First-principles data

| crystal | space group | case | method | remark | result | experimental value |
|---|---|---|---|---|---|---|
| Rb2PtS2 | Immm | neutral vacant Pt site, 35 atoms/cell | DFT-r2SCAN | - | cell spin magnetic moment 2 μ_B; maximum local spin moment 0.198 μ_B | - |
| ZrTi3O8 | Cmmm | - | DFT-PBEsol | - | ΔEf -3.21 eV atom⁻¹ | - |
| Ni3Al4 (110) surface | C2/m | d_slab = 10.8 Å | rev-vdW-DF2 | doubtful: it includes the strain energy of another functional's geometry | surface energy per unit area 1.73 J/m2 | - |
| GeO2 | - | thin (001)-oriented layer, t ≈ 9 Å, outermost O atoms replaced with Se | DFT-HSE06 | - | calculated bandgap energy 2.33 eV | - |
| rutile HfO2 (100) surface | P42/mnm | d_slab = 12.0 Å | PBE0@PBE | - | calculated smallest direct gap 6.744 eV | bulk HfO2 (monoclinic, P21/c): smallest direct gap = 5.61 eV (powder, 300 K, diffuse reflectance) |
| ThCr2Si2-type BaRu2As2 | - | As-site Si, x_Si = 6.25% | DFT-PBEsol | - | D(E) averaged from about 0.4 eV below to about 0.4 eV above EF 0.398 states/eV per atom | - |
| InGaSSe | R3m | freestanding sheet, 2L | PBEsol+D3(BJ) | doubtful | ionization potential 5.50 eV | - |
| MgPbO2 | P4mm | - | r2SCAN+rVV10 | - | calculated bandgap energy 2.18 eV | - |
| Ti2IrNiSi2 | Pmn21 | (100) surface, 5.6 Å film | DFT-r2SCAN | - | D(E) averaged from about 0.2 eV below to about 0.2 eV above EF 0.943 states/eV per atom | - |
| BaSr | Pm-3m | - | PET-OMAD-S (machine-learned potential) | - | Hill-averaged shear modulus GH 5.44 GPa; E_VRH 13.79 GPa; alloy formation energy referenced to the Im-3m phases of barium and strontium 1.354 meV per atom; Poisson's ratio (Voigt–Reuss–Hill average) 0.269 | - |
| W2MoS5Se | Cm | - | DFT-r2SCAN | - | calculated smallest direct gap 1.163 eV | - |
| Lu2TaNbO8 | P2 | neutral vacant Lu site (site 1 of 2), 24 atoms/cell | DFT-r2SCAN | - | mean outward NN displacement Δr around the defect 0.158 Å; largest displacement of a host atom 0.301 Å | - |
| pyrite-type SnO2 | Pa-3 | (001) surface, 5.2 Å film | DFT-PBE | - | mean distance to the closest neighbouring atom 2.030 Å; slab thickness between the outermost nuclei 4.256 Å; closest atom–atom distance 1.990 Å | - |
| MgO | - | thin (110)-oriented layer, film thickness ~10 Å | DFT-PBE | - | CBM depth below vacuum 2.62 eV | - |
| SrSnP (100) surface | P4/nmm | d_slab = 8.6 Å | DFT-r2SCAN | doubtful: it includes the strain energy of another functional's geometry | surface energy per unit area 0.77 J/m2 | - |
| Sc2ZnS4 thiospinel | - | neutral vacant Sc site, 28 atoms/cell | DFT-PBE | - | mean outward NN displacement Δr around the defect 0.098 Å; largest displacement of a host atom 0.197 Å | - |